First-principles data

1. tetragonal RbZn$_4$As$_3$ in P4/mmm: DFT (r2SCAN) calculated max. energy gap near E$_F$ 0.284 eV, calculated electronic gap between occupied and empty levels 0.284 eV; vs experimental value: band gap = 0.58 eV (polycrystal, Arrhenius fit of intrinsic resistivity above 595 K)
2. CrPt12Pd3 in P4/mmm, Fe substituting for Pt (site 2 of 5), 8.33% Fe: DFT (PBEsol) mean density of states in a window of roughly ±0.4 eV centred on E$_F$ 1.153 states/eV per atom, spin polarization near E$_F$ 9.60 %, net magnetic moment of the simulation cell (spin only) 7.526 μ_B, largest local spin magnetic moment μ$_{spin}$ 3.290 μ_B
3. tetragonal Ru$_2$IrCuAl$_2$ in P4/mmm, (110) surface, 8.4 Å film: BEEF-vdW surface energy σ 2.08 J m-2
4. trigonal MgInVCl$_6$ in P312, (11-20) surface, 12.6 Å film: hybrid DFT (HSE06) IP 7.08 eV